First-principles data

compound & space group & system & theory & remark & volume [Å^3/atom] & experiment \\
\hline
NiGeO$_3$ & R-3, #148 & R-3 ordered phase, 62% dissimilar pairs & PBEsol & not the ground state & 9.7 & - \\
PdTe & P63mc & - & r2SCAN-L & - & 26.7 & PdTe (P63/mmc): volume 21.17 Å³/atom (diffraction) \\